First-principles data

- VInC2 (R3m), under biaxial strain of +4.5% in the (11-20) plane, other dimensions fixed: PET-OMAD-S (machine-learned potential) total energy per atom referenced to zero strain 51.72 meV per atom, average in-plane stress (σ_xx + σ_yy)/2 (tensile > 0) 12.20 GPa
- Cd2HgSTe2 (P3m1): Stillinger-Weber (force field) arithmetic mean of the Voigt and Reuss shear moduli 21.42 GPa, modulus of elasticity (Hill average) 55.88 GPa, C11 76.79 GPa, C12 32.38 GPa, C13 31.58 GPa, C33 84.50 GPa
- SnSiO4 (F-43m), in the TiSiO4 lattice: DFT-PBEsol calculated band gap 3.78 eV
- MoZrN2 (P-6m2), (10-10)-plane biaxial strain: +2%: DFT (LDA) electronic DOS in a window of about ±0.2 eV centered on the Fermi energy 0.363 states/eV per atom
- HfSiC2 (R3m), (0001)-plane biaxial strain: -3%: DFT-PBEsol out-of-plane strain ε_⊥ for the (0001) orientation 1.546 %
- HgAgAsS3 (Cc): PBE0@PBE calculated direct band gap 2.910 eV [experiment: optical gap 1.9 eV (at an unstated temperature)]
- CdMgSe2 (P3m1): WC calculated band gap 1.15 eV
- purple plague (AuAl2) (Fm-3m), -0.75% uniaxial strain along [001]: DFT-PBEsol mean atomic volume 18.0 Å³ per atom [experiment: unstrained AuAl2 (Fm-3m): volume 18.00 Å³/atom (diffraction)]